Calculated properties

Calculations on neutral Va_Sn (6-fold site) in ordered Sn1.5Ge0.5SiN4 [Imm2] (28-site supercell, all Δμ = 0 relative to the elemental phases) with MS2 (remark: doubtful: it includes the strain energy of another functional's geometry) yield a formation enthalpy of 6.4 eV.

Calculations on a sheet of WSSe [R3m] (2 layers) with RPBE (remark: doubtful) yield a CBM depth below vacuum of 3.1 eV.

With PET-OMAD-S+D3(BJ) (machine-learned potential), we obtain for Se2S7 [P1] (remark: doubtful: the cell and its end members may not have kept one structure) an alloy formation energy referenced to the P3221 phases of selenium and sulfur of 19.49 meV atom⁻¹.

With PBEsol, we obtain for the (001) surface plane of Cu (10.7 Å thick film) an average distance from each atom to its closest neighbor of 2.509 Å, a slab thickness between the outermost nuclei of 8.888 Å and a closest atom–atom distance of 2.498 Å.

Calculations on a sheet of rhombohedral BiI3 [R-3] (4 layers) with PET-OMAD-S+D3(BJ) (machine-learned potential) yield a cleavage energy E_cl of 0.4 J/m2.

With PBE, we obtain for the (11-20) surface plane of NaSbSSe [R3m] (10.2 Å thick film) an ionisation energy of 4.7 eV.

Calculations on SeS [C2] with PBE+D3(BJ) (remark: doubtful) yield a mean atomic volume of 24 Å³/atom.

Calculations on MnCu [R-3m] with PBE (remark: not the ground state) yield a density of states N(E) averaged over approximately E_F ± 0.2 eV of 1.038 states/eV per atom, an average band velocity magnitude at E_F of 3.265 10⁵ m/s, a spin polarization ratio near the Fermi energy of -31.80 % and a largest atomic spin magnetic moment of 2.577 μB.

With PET-OMat-S (machine-learned potential), we obtain for the (100) surface of PdNiSi2 [Pmn21] (6.8 Å film) a surface energy of 1.4 J/m2.

With r2SCAN, we obtain for ordered NbMoSe2.5S0.5 [Pm] a mean atomic volume of 20 Å³/atom.

With EAM (force field), we obtain for hcp Fe a mean atomic volume of 12 Å³/atom. Measurements on Fe (Im-3m) find a volume of 11.77 Å³/atom (300 K, diffraction).

With PBEsol, we obtain for the (11-20) surface of HfZrC2 [R-3m] (4.9 Å film) a surface energy of 3.8 J/m2.

Calculations on neutral Va_O (site 4 of 5) in a sheet of Nb2O5 (supercell of 28 atoms) with PBE (remark: doubtful: the moment doesn't fit the electron count, so bands are partly filled on this k-mesh) yield a cell spin magnetic moment of 1.556 μB and a largest atomic spin magnetic moment of 0.986 μB.

Calculations on neutral Va_S in ZrSiS [P4/nmm] (supercell of 24 atoms) with LDA yield an average nearest-neighbor outward relaxation at the defect site of 0.018 Å and a greatest distance moved by any host atom of 0.049 Å.

Calculations on BiNbLi2O6 [R-3] with PBEsol yield a formation energy per atom of -2.0 eV per atom.

With rev-vdW-DF2, we obtain for Bi_Ge (next to 1 S and 2 Se) in ordered Sn0.25Ge0.75S0.25Se0.75 [Pm] (on 1 of 12 sublattice sites) a calculated largest E_g near the Fermi energy of 0.542 eV and a calculated energy of the lowest unoccupied state relative to the highest occupied state of 0.000 eV.